DFT results

Formula  Space group  Case  Functional  Remark  Result  measured
K2YBiTe4  P2/m  -  GW (G₀W₀@r2SCAN)  -  calculated E_g (direct) 2.535 eV  -
MoNiSi2  Cm  -  r2SCAN  -  average Mo-site bond length (13 nearest neighbors) 2.683 angstrom  -
GeNiZr  P-62m  -  MACE-MPA-0 (machine-learned potential)  -  volume 15.9 A^3/atom  -
Mg3S2Te2Zn  Pmm2  -  evGW0@r2SCAN  -  calculated E_g (direct) 3.467 eV  -
Pb2ZnSnTe4  R3m  -  PBEsol  -  ΔE_f -0.27 eV/atom  -
AsSbZn  P3m1  on the lattice of HgSbAs  PBEsol  -  lowest optical phonon frequency at Γ (imaginary shown as negative) 63.72 cm^-1  -
Si3Sn  P-3m1  on the lattice of GeSi3  PET-OMAD-S (machine-learned potential)  without LO-TO splitting  ω_max(Γ) 526 cm^-1  -
AuBa2InO4  P4/mmm  -  HSE03  -  calculated E_g (direct) 3.014 eV; median ħω of optical transitions 8.258 eV  -
CaNbO3  R-3c  -  SevenNet-0 (machine-learned potential)  -  ΔE_f -2.75 eV/atom  -
Pt2Mo-type Ni2V  -  -  vdW-DF-C09  -  calculated bandgap 0.00 eV  -
AlO3Sc  R-3c  -  WC  -  calculated E_g (direct) 3.988 eV  -
YBS3  C2/m  +1.5% biaxial strain in the (001) plane  HSE06  -  longest Y–neighbour distance in the first coordination sphere 3.027 angstrom; strain perpendicular to the (001) plane -1.413 %  -
BiO4Sc  C2/c  -  evGW@r2SCAN  -  calculated E_g (direct) 2.943 eV  -
CoSi2Y  Cmcm  -  r2SCAN  -  mean density of states in a window of roughly ±0.2 eV centred on E_F 0.430 states/eV per atom  -
MnO6SeSr2  I4/m  on the lattice of Sr2MnTeO6  r2SCAN+rVV10  -  net magnetic moment μ 0.30 μB per atom  -
2H-Se2W  -  -  rev-vdW-DF2  -  volume 20.6 A^3/atom  volume = 20.26 Å³/atom (diffraction)
Fe3CoPt2  P4/mmm  -  LDA  -  net magnetic moment μ 1.73 μB per atom  -
HI2Nd  P6_3/mmc  on the lattice of LaHI2  rVV10  -  mean distance to the closest neighbouring atom 2.854 angstrom; average Nd-site bond length (3 nearest neighbors) 2.451 angstrom  -
Si5Sr3  P-62m  -  r2SCAN+D3(BJ)  -  volume 25.1 A^3/atom  -
C3NbSiW  P3m1  -  r2SCAN-L  -  volume 12.5 A^3/atom  -
BaAgZn2  R-3m  -  SCAN  doubtful: it includes the strain energy of another functional's geometry  ΔE_f -0.22 eV/atom  -
AuClI2Rb4  P2/m  -  PBEsol  -  lowest optical phonon frequency at Γ (imaginary shown as negative) 23.97 cm^-1; direction-averaged optical dielectric constant 2.996; long-wavelength index of refraction (isotropic average) 1.731  -
C15 Laves phase TaV2  -  +1.6% biaxial strain in the (111) plane  r2SCAN  -  mean density of states in a window of roughly ±0.2 eV centred on E_F 1.432 states/eV per atom; elastic strain energy 2.667 meV per atom; average of the two in-plane principal stresses (tension taken as positive) 2.683 GPa  -
Br6Cu2Te  R-3  -  optPBE-vdW  -  elastic constant C33 19.48 GPa; elastic constant C44 4.14 GPa; Poisson's ratio (Voigt–Reuss–Hill average) 0.296  -
Br4Si  I-42m  -  PET-OMAD-S+D3(BJ) (machine-learned potential)  without LO-TO splitting  ω_max(Γ) 468 cm^-1  -
CdGeO4SnZn  Pm  +3% shear strain between [010] and [001]  HSE06  -  calculated bandgap 1.68 eV  -
Cl3Pu  P6_3/m  +1.5% biaxial strain in the (0001) plane  PBEsol  doubtful  calculated bandgap 0.00 eV  -
Fe2HgY3  P4/mmm  -  PET-OMat-S (machine-learned potential)  not the ground state  G_H 24.79 GPa; Young's modulus E in the Hill approximation 63.95 GPa; elastic constant C11 91.98 GPa; elastic constant C12 24.38 GPa; elastic constant C13 29.04 GPa; elastic constant C33 110.4 GPa  -
Ga3Ge2Mg3Pt  P-62m  -  r2SCAN-L  -  volume 17.6 A^3/atom  -
anti-Ruddlesden-Popper Ca4Sb2O  I4/mmm  on the lattice of Ca4Bi2O  GW (G₀W₀@r2SCAN)  -  calculated E_g (direct) 2.560 eV  -
C3NbTa2  P4/nmm  -  HSE06  -  calculated bandgap 0.00 eV  -
Ba2F2OSe2V2  I4/mmm  +1.5% uniaxial strain along [100], other dimensions held  PBEsol  not the ground state  mean density of states in a window of roughly ±0.2 eV centred on E_F 0.473 states/eV per atom; spin polarization near the Fermi level 18.63 %; maximum local spin moment 1.071 Bohr magnetons; elastic strain energy 1.776 meV per atom; uniaxial stress σ (positive in tension) 2.148 GPa  -